L12 Fe₃Ni, +0.5% [001] uniaxial strain by PBE => density of states within about 0.2 eV of the Fermi level 1.291 states/eV per atom, mean Fermi velocity 2.785 10⁵ m/s, spin polarisation near the Fermi level -4.44 %, largest spin moment on one atom 2.121 μB
Nb₂Mo (space group Fmmm) by PET-OMAD-S (machine-learned potential) => volume 16.7 Å³/atom
BaSrTi2O6 (space group Amm2), +2.4% biaxial strain in the (001) plane, other dimensions held by rigid-ion Morse (force field) (remark: doubtful; without LO-TO splitting) => top optical phonon 676 cm-1
WPF (space group P-6m2) by PBE+D3(BJ) => energy of formation -0.36 eV/atom
α-wolfram by PBE => bulk modulus 306 GPa; vs experiment: bulk modulus 308 GPa (bcc, earlier compression experiment)
MgSn₃O₄ (space group Cm) by SevenNet-l3i5 (machine-learned potential) => lowest optical phonon at the zone centre (negative if imaginary) 55.70 cm⁻¹
GaAl₂As₃ (space group I-4m2), +1% isotropic strain within the (001) plane by LDA => calculated band gap 0.76 eV
SnCSi₆ (space group P-42m) by PBE => energy of formation 0.31 eV/atom